Relaxed structures from a DFT study of Co on Si's site in Si (Fd-3m)

They can include metastable forms and reference structures, such as a clean host or a free molecule. Learned potentials proposed many of the starting structures, and made any amorphous part.

A periodic cell (CoSi53, charge -3), relaxed in DD-RSH-CAM:
54
Lattice="8.1665 -8.1665 0 8.1665 0 8.1665 0 -8.1665 8.1665" pbc="T T T"
Si 7.589 -6.266 1.924
Si 1.943 -0.528 1.928
Si 4.761 -3.402 2.018
Si 8.904 -10.138 3.359
Si 6.149 -7.415 3.378
Si 3.399 -4.75 3.426
Si 7.482 -8.83 4.721
Si 10.219 -6.135 4.727
Si 2.01 -3.371 4.75
Si 7.514 -3.44 4.747
Si 4.751 -6.143 4.771
Si 4.775 -0.666 4.768
Si 8.91 -12.922 6.147
Si 6.134 -10.191 6.122
Si 11.577 -10.214 6.135
Si 8.848 -7.484 6.116
Si 6.113 -4.762 6.136
Si 3.376 -7.432 6.162
Si 7.484 -11.582 7.476
Si 4.74 -8.847 7.48
Si 10.208 -8.842 7.491
Si 2.022 -6.128 7.545
Si 7.488 -6.128 7.491
Si 12.957 -6.122 7.478
Si 4.762 -3.404 7.517
Si 10.211 -3.385 7.475
Si 7.5 -0.682 7.533
Co 8.846 -15.655 8.654
Si 11.566 -12.942 8.82
Si 14.295 -10.197 8.817
Si 6.162 -12.962 8.892
Si 3.362 -10.172 8.893
Si 8.851 -10.223 8.859
Si 6.11 -7.486 8.86
Si 11.585 -7.483 8.859
Si 8.845 -4.747 8.858
Si 10.21 -11.604 10.216
Si 7.488 -8.848 10.214
Si 12.96 -8.842 10.217
Si 4.742 -6.122 10.222
Si 10.207 -6.123 10.214
Si 7.492 -3.36 10.213
Si 11.55 -15.716 11.55
Si 8.799 -12.997 11.527
Si 14.313 -12.934 11.57
Si 6.127 -10.225 11.589
Si 11.556 -10.196 11.57
Si 8.847 -7.486 11.6
Si 12.934 -11.565 12.92
Si 10.204 -8.852 12.971
Si 7.493 -6.116 12.971
Si 14.315 -15.705 14.322
Si 11.567 -12.94 14.29
Si 8.785 -10.22 14.305

A periodic cell (CoSi53, charge -3, net moment 2 μB), relaxed in DD-RSH-CAM:
54
Lattice="8.1665 -8.1665 0 8.1665 0 8.1665 0 -8.1665 8.1665" pbc="T T T"
Si 7.477 -6.11 2.044
Si 4.764 -3.402 2.023
Si 2.057 -0.689 2.044
Si 8.879 -10.202 3.399
Si 6.129 -7.453 3.399
Si 3.403 -4.763 3.421
Si 7.494 -8.837 4.734
Si 10.205 -6.129 4.735
Si 4.76 -6.15 4.762
Si 2.017 -3.404 4.762
Si 7.51 -3.4 4.76
Si 4.767 -0.656 4.76
Si 8.884 -12.939 6.135
Si 6.135 -10.198 6.122
Si 11.581 -10.219 6.128
Si 8.849 -7.484 6.132
Si 3.393 -7.449 6.135
Si 6.112 -4.753 6.128
Si 7.491 -11.58 7.472
Si 10.215 -8.852 7.471
Si 4.753 -8.842 7.472
Si 2.044 -6.122 7.477
Si 7.48 -6.117 7.471
Si 12.943 -6.128 7.471
Si 4.763 -3.403 7.507
Si 10.205 -3.39 7.472
Si 7.483 -0.684 7.471
Si 11.56 -12.939 8.816
Si 14.301 -10.198 8.813
Co 8.844 -15.655 8.862
Si 6.125 -12.93 8.872
Si 3.403 -10.207 8.872
Si 8.849 -10.21 8.853
Si 6.122 -7.484 8.852
Si 11.573 -7.487 8.851
Si 8.846 -4.76 8.852
Si 10.21 -11.585 10.192
Si 7.487 -8.845 10.201
Si 12.951 -8.845 10.19
Si 4.747 -6.122 10.192
Si 10.208 -6.125 10.2
Si 7.488 -3.382 10.19
Si 11.568 -15.681 11.568
Si 8.819 -12.932 11.569
Si 14.299 -12.934 11.561
Si 6.124 -10.209 11.586
Si 11.565 -10.2 11.56
Si 8.847 -7.486 11.583
Si 12.933 -11.567 12.911
Si 10.211 -8.849 12.934
Si 7.484 -6.121 12.934
Si 14.299 -15.687 14.3
Si 11.563 -12.935 14.29
Si 8.812 -10.202 14.299

A periodic cell (CoSi53, charge -1, net moment 2 μB), relaxed in DD-RSH-CAM:
54
Lattice="8.1665 -8.1665 0 8.1665 0 8.1665 0 -8.1665 8.1665" pbc="T T T"
Si 4.764 -3.402 2.026
Si 7.475 -6.115 2.123
Si 2.055 -0.686 2.123
Si 8.849 -10.217 3.418
Si 6.113 -7.484 3.419
Si 3.399 -4.767 3.395
Si 7.483 -8.85 4.765
Si 4.755 -6.133 4.761
Si 10.215 -6.118 4.768
Si 2.033 -3.411 4.761
Si 7.495 -3.395 4.76
Si 4.772 -0.672 4.76
Si 8.879 -12.939 6.12
Si 6.122 -10.211 6.136
Si 11.571 -10.21 6.122
Si 3.394 -7.454 6.119
Si 8.848 -7.485 6.127
Si 6.122 -4.762 6.122
Si 7.5 -11.583 7.472
Si 4.75 -8.833 7.472
Si 10.21 -8.847 7.482
Si 2.051 -6.119 7.466
Si 7.487 -6.122 7.482
Si 12.947 -6.137 7.472
Si 4.763 -3.403 7.492
Si 10.196 -3.385 7.473
Si 7.477 -0.685 7.463
Si 6.151 -12.956 8.845
Si 11.563 -12.938 8.796
Si 3.378 -10.18 8.845
Si 8.851 -10.217 8.847
Si 14.298 -10.2 8.794
Si 6.117 -7.482 8.847
Si 11.579 -7.487 8.847
Si 8.845 -4.752 8.847
Co 8.845 -15.655 8.852
Si 10.22 -11.586 10.189
Si 12.951 -8.854 10.188
Si 7.491 -8.843 10.193
Si 4.748 -6.114 10.189
Si 10.204 -6.128 10.192
Si 7.479 -3.379 10.188
Si 11.582 -15.649 11.586
Si 8.85 -12.92 11.584
Si 14.295 -12.928 11.556
Si 6.128 -10.205 11.561
Si 11.57 -10.205 11.556
Si 8.847 -7.486 11.571
Si 12.932 -11.567 12.918
Si 10.212 -8.848 12.928
Si 7.485 -6.121 12.928
Si 14.298 -15.682 14.281
Si 11.576 -12.923 14.304
Si 8.817 -10.199 14.283

A periodic cell (CoSi53, charge -2, net moment 3 μB), relaxed in DD-RSH-CAM:
54
Lattice="8.1665 -8.1665 0 8.1665 0 8.1665 0 -8.1665 8.1665" pbc="T T T"
Si 7.47 -6.102 2.046
Si 4.763 -3.402 2.021
Si 2.063 -0.697 2.046
Si 8.881 -10.201 3.396
Si 6.133 -7.451 3.396
Si 3.408 -4.758 3.425
Si 7.492 -8.841 4.735
Si 10.206 -6.125 4.738
Si 4.76 -6.156 4.767
Si 2.01 -3.405 4.768
Si 7.517 -3.4 4.769
Si 4.766 -0.65 4.766
Si 8.883 -12.946 6.136
Si 6.133 -10.199 6.121
Si 11.581 -10.221 6.122
Si 8.848 -7.484 6.122
Si 3.386 -7.45 6.136
Si 6.11 -4.753 6.122
Si 7.486 -11.586 7.47
Si 10.214 -8.851 7.476
Si 4.745 -8.846 7.47
Si 2.028 -6.138 7.486
Si 7.482 -6.118 7.477
Si 12.951 -6.122 7.471
Si 4.763 -3.403 7.516
Si 10.212 -3.385 7.469
Si 7.498 -0.667 7.479
Si 11.552 -12.947 8.805
Si 8.842 -10.214 8.844
Si 14.309 -10.19 8.804
Si 6.119 -7.491 8.843
Si 11.577 -7.48 8.843
Si 8.853 -4.755 8.844
Co 8.844 -15.655 8.889
Si 6.125 -12.928 8.875
Si 3.403 -10.208 8.874
Si 10.206 -11.588 10.193
Si 7.482 -8.85 10.21
Si 12.956 -8.839 10.191
Si 4.743 -6.128 10.192
Si 10.214 -6.119 10.208
Si 7.491 -3.378 10.192
Si 14.298 -12.935 11.546
Si 11.566 -10.199 11.546
Si 11.564 -15.682 11.565
Si 8.817 -12.933 11.565
Si 6.119 -10.215 11.591
Si 8.848 -7.485 11.58
Si 12.934 -11.565 12.909
Si 10.216 -8.851 12.935
Si 7.482 -6.117 12.935
Si 14.305 -15.685 14.299
Si 11.568 -12.934 14.286
Si 8.815 -10.193 14.3
